Simulation summary

r2SCAN run on tetragonal NiAu2Fe (P4/mmm) finished: density of states N(E) averaged over approximately E_F ± 0.2 eV = 0.605 states/eV per atom, ⟨v_F⟩ = 4.443 10⁵ m/s, spin polarisation of the electronic states near the Fermi level = -41.00 %, largest local magnetic moment (spin contribution) = 3.229 μB
PBE run on CaF2 (Fm-3m), -1% biaxial strain in the (001) plane finished: elastic strain energy = 1.973 meV atom⁻¹, mean biaxial stress (tension positive) = -1.786 GPa
WC run on cubic GaInSb2 (F-43m) finished: ΔE relative to the R3m configuration = 0.102 meV atom⁻¹
LAK run on B1 AlP finished: enthalpy of formation = -0.3 eV/atom; vs experimental value: AlP (zincblende, F-43m): formation enthalpy -164.4 kJ/mol, or -0.8519 eV/atom (298.15 K)
PBEsol run on rhombohedral InNaS2 (R-3m), constrained to the NaBiS2 lattice (remark: without LO-TO splitting) finished: highest optical phonon frequency at Γ = 246 cm⁻¹; vs experimental value: InNaS2 (rhombohedral layered, R-3m): highest zone-centre phonon 293 cm⁻¹ (film, 300 K, Raman)
PBEsol run on rhombohedral Ni3Pd4 (R-3m), ε_biax = +3% in the (0001) plane, all other strains zero finished: density of states N(E) averaged over approximately E_F ± 0.2 eV = 1.661 states/eV per atom, spin polarisation of the electronic states near the Fermi level = -71.75 %, largest local magnetic moment (spin contribution) = 0.945 μB, elastic strain energy = 31.74 meV atom⁻¹, mean biaxial stress (tension positive) = 11.88 GPa
LDA run on CsGeI2Br (C2) (remark: doubtful) finished: conduction-band effective mass = 0.18 m₀
PET-OMat-S (machine-learned potential) run on rhombohedral Sn2SeTe (R-3m), at p = 3 GPa finished: softest optical mode frequency at q = 0 (negative if unstable) = 47.85 cm⁻¹
PBE run on monoclinic Fe2Sr2As3 (C2/m) finished: calculated lowest unoccupied minus highest occupied band energy on the Brillouin-zone sampling grid (can exceed the band gap, 0 if smaller than 0.1 eV) = 0.00 eV
r2SCAN run on MnGaS2I (P2/m) finished: enthalpy of formation = -0.6 eV/atom
PBE run on tetragonal Hf4Sr2PbBaO12 (I4/mmm), at p = 10 GPa finished: volume strain ε_V = -5.404 %
PBE+D3 run on CuGaO2 (Pna21), -0.5% biaxial strain in the (100) plane finished: calculated minimum direct band gap = 0.232 eV; vs experimental value: unstrained CuGaO2 (Pna21): band gap 1.47 eV (powder, diffuse reflectance absorption edge)